Within PET-OMat-S (machine-learned potential), Zn5CdS6 (space group P-4m2, no. 115) is found to have a volume of 21 Å³ per atom.

Within PET-OMAD-S (machine-learned potential), Co4W2NbZrTa4 (space group Amm2, no. 38) (under biaxial strain of +0.75% in the (001) plane) is found to have a volume of 15 Å³ per atom.

In2Zn3Te2 (space group R-3m, no. 166) was studied in SevenNet-0 (machine-learned potential) (remark: doubtful: it relaxed to a cell whose proportions differ from the given one's by over 8%), where its volume equals 26 Å³ per atom.

Within PBEsol, tin ditelluride (SnTe2) (space group Pnnm, no. 58) is found to have a computed band gap of 0.0 eV.

Within TASK, Co4Ca2B4ON (space group Cmmm, no. 65) (under uniaxial strain of +2.4% in the [100] direction) is found to have a density of states within about 0.4 eV of the Fermi level of 0.482 states/eV per atom.

AgRbS (space group P-6m2, no. 187) was studied in MACE-MPA-0 (machine-learned potential), where its volume equals 28 Å³ per atom.

Al4RhCu3 (space group Cmmm, no. 65) was studied in LDA, where its density of states within about 0.2 eV of the Fermi level equals 0.203 states/eV per atom.

Sr3Ba3S2Se4 (space group C2, no. 5) was studied in PBEsol, where its computed smallest direct gap equals 2.244 eV.

AuIrHf4 (space group P4/mmm, no. 123) (uniaxial [001] strain of +3%, laterally clamped) was studied in HSE06, where its computed band gap equals 0.0 eV.

Within r²SCAN, α-magnesium sulfate (under an applied pressure of 7.5 GPa) is found to have a bulk modulus of 116 GPa. When MgSO4 (Cmcm) is measured, the bulk modulus is 64.11 GPa (neutron powder diffraction to 6.4 GPa at room temperature).

ordered Ta0.5Nb0.5Co3 (space group Fm-3m, no. 225) (ε_biax = +3% in the (110) plane, all other strains zero) was studied in PET-OMat-S (machine-learned potential), where its energy relative to the unstrained cell equals 30.59 meV/atom and its mean in-plane stress, positive in tension equals 12.90 GPa.

Pb3Sn3Se2Te4 (space group C2/m) was studied in MS-B86bl, where its energy of formation equals -0.3 eV per atom.

Within r²SCAN, AlIn4CuS8 (space group P-42m, no. 111) is found to have a mean electron mass of 0.21 electron masses.

Within PBEsol, Bi2SrBaO2Te3 (space group Cm, no. 8) (remark: doubtful) is found to have a mean electronic relative permittivity of 12.69 and a long-wavelength refractive index (mean over directions) of 3.562.

AlMn2Mo (space group Fm-3m, no. 225) (under biaxial strain of -3% in the (001) plane) was studied in r²SCAN (remark: doubtful), where its density equals 6.803 g/cm³, its mean distance to the nearest neighbour equals 2.646 Å, its shortest distance from Mn to its first shell of neighbours equals 2.646 Å, its longest distance from Mn to its first shell of neighbours equals 2.646 Å and its strain normal to the (001) plane equals 4.333 %.

AgYNa2I5Br (space group P1, no. 1) was studied in PBEsol, where its bulk modulus equals 12 GPa.

Within HSE06+D3(BJ), Bi3SbSe2Te4 (space group R3m) is found to have a mean electron mass of 0.13 electron masses.

hexagonal Al4SiC4 (uniaxial [1-100] strain of +3%, laterally clamped) was studied in HSE06, where its computed band gap equals 1.7 eV. As measured, unstrained Al4SiC4 (hexagonal wurtzite-type Al4SiC4, P63mc) has a band gap of 2.5 eV (phase modulated spectroscopic ellipsometry).

zincblende indium nitride (under uniaxial strain of -1.2% in the [111] direction) was studied in PBEsol on HSE06 bands+SOC (remark: doubtful), where its hole mobility at 300 K (mean over directions) equals 139.4 cm²/(V s), its hole mobility at 300 K (along the stress) equals 284.4 cm²/(V s) and its hole mobility at 300 K (across the stress, on average) equals 66.89 cm²/(V s). In experiments on unstrained InN (wurtzite, P63mc), the hole mobility is 30 cm²/(V s) (300 K).

Mg3Zn2S5 (space group R3m) was studied in PBEsol, where its static permittivity equals 8.

Al5Rh4Nb (space group P4/mmm, no. 123) (with the lattice vectors of NbNi4Al5) was studied in PBEsol, where its resistivity at 300 K equals 9 μΩ cm.

Within LDA, TlLi2PBr6 (space group R-3, no. 148) is found to have a computed smallest direct gap of 1.833 eV.

Within PBEsol, AlGa5As4Sb2 (space group P3m1, no. 156) is found to have a volume of 25 Å³ per atom.

Within r²SCAN, zincblende gallium nitride (space group F-43m, no. 216) (under uniaxial strain of +2.25% in the [111] direction) (remark: without LO-TO splitting) is found to have a top optical phonon of 543 cm⁻¹. Experiment gives unstrained GaN (F-43m) a highest zone-centre phonon of 552 cm⁻¹.